Computed values

Q: What does PET-OMAD-S (machine-learned potential) give for Pd4WV (#123)?
A: The wavenumber of the lowest-lying optical phonon at the Brillouin zone centre (negative if imaginary) is 64.55 cm^-1.

Q: What does hybrid DFT (HSE06) give for a Co_Ni center in In14Ni3Pd3 (#160) (1 in 6)?
A: The density of states within about 0.4 eV of the Fermi energy is 0.233 states/eV per atom.

Q: What does hybrid DFT (HSE06) give for a Zn_Al center in Al2CS (#115) (1 in 16) (remark: doubtful: the k-mesh, or the interpolation on it, may be too coarse)?
A: The computed width of the largest electronic gap close to EF is 1.149 eV.

Q: What does hybrid DFT (HSE06) give for a (11-20)-oriented surface of caesium hexafluorobromate (#166) (11.5 Å film)?
A: The EA is 4.0 eV.

Task: estimate the hybrid DFT (HSE06) result for Y3GaS6 (Cmc21).
Answer: computed width of the largest electronic gap close to EF 3.092 eV and computed energy gap between occupied and unoccupied states 3.092 eV
Experimentally, it has a band gap of 2.88 eV (powder, optical absorption edge).

Q: What does AM05 give for a Sn_Nb center in ilmenite-type LN (1 in 8)?
A: The total magnetization of the cell is 0.999 Bohr magnetons and the highest spin moment of any atom is 0.175 Bohr magnetons.

Q: What does DFT (r2SCAN) give for Cl substituting for S in PdBiS (P213) (1 in 8)?
A: The cell length a is 6.375 angstrom, the average bond length at the dopant site (4 nearest neighbors) is 2.709 angstrom and the volume change per atom is 1.292 %.

Task: estimate the optPBE-vdW result for MoWNi4Si6 (Pm).
Answer: density of states within about 0.4 eV of the Fermi energy 0.281 states/eV per atom and mixing enthalpy with respect to Pmc21 MoNi2Si3 and Pmc21 WNi2Si3 -0.176 meV atom⁻¹

Q: What does PBEsol+D3(BJ) give for In2Hg4AuLiS8 (#6) (remark: doubtful: it includes the strain energy of another functional's geometry)?
A: The mixing enthalpy with respect to Pmn21 LiHg2InS4 and Pmn21 AuHg2InS4 is -0.319 meV atom⁻¹.

Task: estimate the DFT-PBEsol result for Zr2PdAl (P4/mmm) (remark: without LO-TO splitting).
Answer: highest phonon wavenumber at q = 0 (without LO–TO splitting) 297 cm^-1

Task: estimate the DFT (r2SCAN) result for a Zn_Ga center (next to 5 Ga) in Ga6CoBa (#123) (4.17% Zn).
Answer: density of states within about 0.4 eV of the Fermi energy 0.505 states/eV per atom

Task: estimate the hybrid DFT (HSE06) result for PtMgAs (#216).
Answer: density of states within about 0.2 eV of the Fermi energy 0.364 states/eV per atom and mean carrier speed at the Fermi energy 8.354 10⁵ m/s